Crystal; Space group; System; Functional; Calculated electronic band gap [eV]; lab value
hexagonal diamond Si; P6₃/mmc, no. 194; ε_[11-20] = +0.8%, uniaxial; HSE06; 0.9; unstrained Si (4-layer polytype, P63/mmc): band gap = 1.2 eV (optical transmission)
CuWAl6; P4/mmm; on the lattice of TiWAl6; r2SCAN; 0.0; -
zinc-blende BN; -; ε_biax = +1% in the (111) plane; GW (G₀W₀@PBEsol); 6.0; unstrained BN (zincblende, F-43m): band gap = 6.4 eV (300 K, indirect)
rock-salt CaTe; Fm-3m; -; GW (G₀W₀@PBE); 2.7; optical gap = 4.1 eV
rock-salt BaS; Fm-3m; at 6 GPa; PBEsol; 1.8; BaS (Fm-3m) at ambient pressure: band gap = 3.78 eV
Sr₂ZnN₂; I4/mmm, no. 139; under 10 GPa pressure; PBEsol; 0.5; -
AlBN₂; R3m, no. 160; ε_biax = -3% in the (11-20) plane; PBE; 3.0; -
ordered Ga₀.₅Al₀.₅As; P3m1, no. 156; ε_[0001] = +3.6%, uniaxial; PBE0; 2.0; -
ordered In₀.₂₅Ga₀.₂₅Al₀.₅N; I-4, no. 82; -; PBE0@PBE; 3.9; -
TiRh3; Pm-3m; -; BLYP; 0.0; band gap = 0 eV (a metal, no gap)
ordered AlAs₀.₅Sb₀.₅; P-4m2, no. 115; -; GW (G₀W₀@PBE); 1.3; -
PbZnS2; P-4m2; -; HSE06@PBE; 1.2; -
InAl₂P₂As; I-4m2, no. 119; -; PBE+D3(BJ); 1.5; -
zinc-blende GaAs; F-43m, no. 216; -; PBE+D3(BJ); 0.4; band gap = 1.4 eV (300 K)
ordered Sn₀.₂₅Si₀.₇₅; P3m1, no. 156; +2% equibiaxial strain in (0001), other strain components zero; PBE; 0.0; -
halite (NaCl); -; -; GLLB-SC; 9.5; band gap = 8.6 eV (NaCl structure)